Calculated properties

| formula | space group | case | observed | method | remark | result |
|---|---|---|---|---|---|---|
| rhombohedral Bi | - | - | volume = 35.38 Å³/atom (diffraction) | DFT (r2SCAN) | - | average volume per atom 36.7 Å³/atom |
| HfAg2MgSe4 | No. 82 | - | - | hybrid DFT (HSE06) | - | formation energy from the elements -0.91 eV per atom |
| CuRuW | No. 107 | - | - | SG4 | - | mean density of states in a window of roughly ±0.2 eV centred on EF 0.912 states/eV per atom; average Fermi velocity 2.172 10⁵ m/s |
| AgSrTeBr | No. 129 | using the SrAgTeCl cell parameters | - | DFT (PBEsol) | doubtful: two programs disagree under PBEsol | CBM effective mass 0.24 m_e |
| Ti6IrPd | Pm-3 | - | - | DFT-LDA | - | mean density of states in a window of roughly ±0.2 eV centred on EF 1.445 states/eV per atom |
| Ni2CoGe | No. 123 | - | - | PBEsol+SOC | - | total magnetic moment per atom 0.25 μB/atom |
| Nb3Mo2Al | P4/mmm | - | - | hybrid DFT (HSE06) | - | formation energy from the elements -0.22 eV per atom |
| ReNb8 | No. 139 | - | - | DFT (r2SCAN) | - | elastic constant C33 279.2 GPa; elastic constant C44 19.14 GPa; νH 0.432; longitudinal acoustic velocity (polycrystalline average) 4.852 km s⁻¹; vt (polycrystal) 1.680 km s⁻¹; Debye temperature derived from elastic moduli 218.8 K |
| Ru2Ni4CoSi4 | No. 156 | - | - | PET-OMat-S (machine-learned potential) | - | formation energy from the elements -0.35 eV per atom |
| TaTi5 | No. 189 | uniaxial strain ∥ [0001]: +2.4% | - | hybrid DFT (HSE06) | - | average volume per atom 17.6 Å³/atom |
| Cl | No. 64 | at a pressure of 6 GPa | - | HSE06+D3 | - | lowest zone-center optical phonon frequency (negative if imaginary) 65.10 cm^-1 |
| VNa2S2F | No. 12 | - | - | PBEsol+DMFT | - | highest long-lived on-site d-electron moment in the paramagnetic (PM) phase 1.690 μB; instantaneous d-shell moment (maximum over sites) 2.293 μB; effective mass enhancement 3.190 |
| Co2Ag2Ru3 | No. 12 | - | - | N12 | - | mean density of states in a window of roughly ±0.2 eV centred on EF 1.218 states/eV per atom; DOS spin polarization near EF -15.11 %; maximum local spin moment 1.202 μB |
| SiO2 | No. 182 | uniaxial strain ∥ [1-100]: -2% | unstrained SiO2 (P3221): volume = 12.56 Å³/atom (diffraction) | non-SCC DFTB (tight binding) | - | average volume per atom 14.4 Å³/atom |
| Ti2ZnO4 | No. 227 | +2% (111) biaxial strain | - | DFT (r2SCAN) | - | lattice parameter along the a axis 8.507 Å; density 4.864 g/cm3; mean nearest-neighbor separation 1.994 Å; shortest O–neighbor distance in the first coordination shell 1.970 Å; first-shell O bond distance (max.) 2.060 Å; lattice strain perpendicular to the (111) planes -2.376 % |
| Hf2Co2Cu | P4/mbm | - | - | DFT (r2SCAN) | - | formation energy from the elements -0.14 eV per atom |
| B6As5Sb | No. 6 | - | - | GFN1-xTB (tight binding) | - | average volume per atom 13.6 Å³/atom |
| C22H4F8O2 | No. 2 | at a pressure of 2 GPa | - | HISS | - | calculated band gap 2.56 eV |
| Hf2Ta3N4 | P-3m1 | - | - | r²SCAN-L | - | calculated band gap 0.00 eV |
| Pt2Si | No. 194 | - | Pt2Si (I4/mmm): volume = 15.49 Å³/atom (diffraction) | DFT (r2SCAN) | - | average volume per atom 15.0 Å³/atom |
| CdAsP | C2 | - | - | SCAN+rVV10 | - | average volume per atom 21.0 Å³/atom |
| Ag2PdSn | P21/m | +4.5% shear strain between [010] and [100] | - | DFT (r2SCAN) | - | mean nearest-neighbor separation 2.799 Å; shortest Pd–neighbor distance in the first coordination shell 2.748 Å; first-shell Pd bond distance (max.) 3.086 Å |
| Ni3PdFe3Mn | No. 44 | - | - | MACE-MPA-0 (machine-learned potential) | without LO-TO splitting | top zone-centre optical mode 247 cm^-1 |
| BaGeBr6 | No. 225 | - | - | SOGGA | - | CBM effective mass 0.41 m_e |